CoB2O4 in C2/c, ferromagnetic alignment
functional: N12
highest spin moment of any atom: 2.525 Bohr magnetons

CuMnO2 in P-1, -1% axial strain in the [100] direction
functional: r2SCAN
highest spin moment of any atom: 3.691 Bohr magnetons
E_strained − E_unstrained: 0.901 meV atom⁻¹
tension-positive uniaxial stress: -2.218 GPa
expt.: unstrained CuMnO2 (triclinic, magnetically ordered, P-1): ordered moment = 3.05 μB (powder, for Mn, earlier neutron diffraction)

Ag2CoSnS4 in I-4, +1% biaxial strain in the (001) plane, other dimensions held
functional: r2SCAN
highest spin moment of any atom: 2.372 Bohr magnetons
E_strained − E_unstrained: 1.810 meV atom⁻¹
average in-plane stress (tensile positive): 1.262 GPa

C10H24N2NiO6 in C2, at p = 2 GPa
functional: optB86b-vdW+U
highest spin moment of any atom: 1.794 Bohr magnetons

Gd3AlP3 in Cmce
functional: PBE+U
highest spin moment of any atom: 6.960 Bohr magnetons

rosiaite-type NiSb2O6, at p = 4.5 GPa
functional: PBEsol
highest spin moment of any atom: 1.590 Bohr magnetons
expt.: NiSb2O6 (P42/mnm) at ambient pressure: ordered moment = 1.6 μB (for Ni, 1.5 K, neutron powder diffraction)

Mg5Co6Al in Immm
functional: PBEsol+SOC
remark: doubtful: the result may owe much to the strain of another method's geometry
highest spin moment of any atom: 1.240 Bohr magnetons

double perovskite Ba2MoNiO6 in Fm-3m
functional: LMBJ
remark: not the ground state
highest spin moment of any atom: 1.802 Bohr magnetons
expt.: ordered moment = 2.04 μB (for Ni, neutron powder diffraction)

BaMnCO3F2 in P6_3/m, ferromagnetically ordered
functional: LDA+U
highest spin moment of any atom: 4.502 Bohr magnetons

NiCo2HfO6 in R3, (0001)-plane biaxial strain: +0.8%
functional: HSE06
highest spin moment of any atom: 1.720 Bohr magnetons

Co3Al2Se6 in R3, magnetic ordering: UUD
functional: v2-sregTM
highest spin moment of any atom: 2.108 Bohr magnetons

H2Mn2O3 in P-3m1, at the lattice parameters of H2Zn2O3
functional: MS-B86bl
highest spin moment of any atom: 4.538 Bohr magnetons

Tl2NiCl5 in I4mm
functional: mTASK
highest spin moment of any atom: 0.927 Bohr magnetons

La2NiO4 in I4/mmm
functional: r2SCAN+rVV10
highest spin moment of any atom: 1.498 Bohr magnetons
expt.: La2NiO4 (P42/ncm): ordered moment = 1.7 μB (for Ni, roughly)

IrF4 in Fdd2, at p = 7.5 GPa
functional: r2SCAN
highest spin moment of any atom: 0.692 Bohr magnetons

Mg6FeS6O2 in I4/mmm
functional: rVV10
highest spin moment of any atom: 1.826 Bohr magnetons

TaRuAgO6 in P312
functional: HSE06
highest spin moment of any atom: 1.974 Bohr magnetons

Pb2RuBiO6 in Fm-3m, at the lattice parameters of Ba2RuBiO6
functional: HSE06
highest spin moment of any atom: 2.195 Bohr magnetons

Ru2Ir9Co in P4/mmm, -2.4% biaxial strain in the (001) plane
functional: MS1
remark: doubtful
highest spin moment of any atom: 1.569 Bohr magnetons

NiTa2Cl12 in P-1, under uniaxial strain of -3.6% in the [100] direction, other dimensions fixed
functional: r2SCAN+rVV10
highest spin moment of any atom: 1.598 Bohr magnetons
E_strained − E_unstrained: 5.292 meV atom⁻¹
tension-positive uniaxial stress: -2.143 GPa

VSn2PtS8 in P-3m1
functional: r2SCAN+SOC
highest spin moment of any atom: 1.353 Bohr magnetons
maximum on-site orbital magnetic moment (absolute value): 0.019 Bohr magnetons

U3ReO12 in Im-3m, (110)-plane biaxial strain: +0.75%
functional: LDA+U
highest spin moment of any atom: 0.398 Bohr magnetons

Ca2NiN2 in I4/mmm
functional: mBEEF
highest spin moment of any atom: 1.103 Bohr magnetons

MoIrCo3Ni3 in P-4m2
functional: PBEsol
remark: doubtful
highest spin moment of any atom: 0.855 Bohr magnetons

BaCdMnO4 in Fmm2
functional: HSE06
highest spin moment of any atom: 2.921 Bohr magnetons

In2VF6 in C2/m, AFM, alternating (110) planes
functional: BLYP
highest spin moment of any atom: 0.994 Bohr magnetons

AgCeCu2 in P6_3/mmc
functional: MS1
highest spin moment of any atom: 0.760 Bohr magnetons

Sr2CrO3H in Immm
functional: HSE06
remark: not the ground state
highest spin moment of any atom: 2.390 Bohr magnetons

Sc4CoCu3 in P4/mmm
functional: WC
remark: doubtful
highest spin moment of any atom: 0.556 Bohr magnetons

O in P42/mnm
functional: rev-vdW-DF2
highest spin moment of any atom: 0.812 Bohr magnetons
median optical transition energy E_med: 13.63 eV

ScCr2AlO6 in R3, +1.6% axial strain in the [0001] direction
functional: LDA+U
highest spin moment of any atom: 2.592 Bohr magnetons
E_strained − E_unstrained: 1.894 meV atom⁻¹
tension-positive uniaxial stress: 4.019 GPa

GdCdAsO in P4/nmm
functional: HLE17
highest spin moment of any atom: 6.568 Bohr magnetons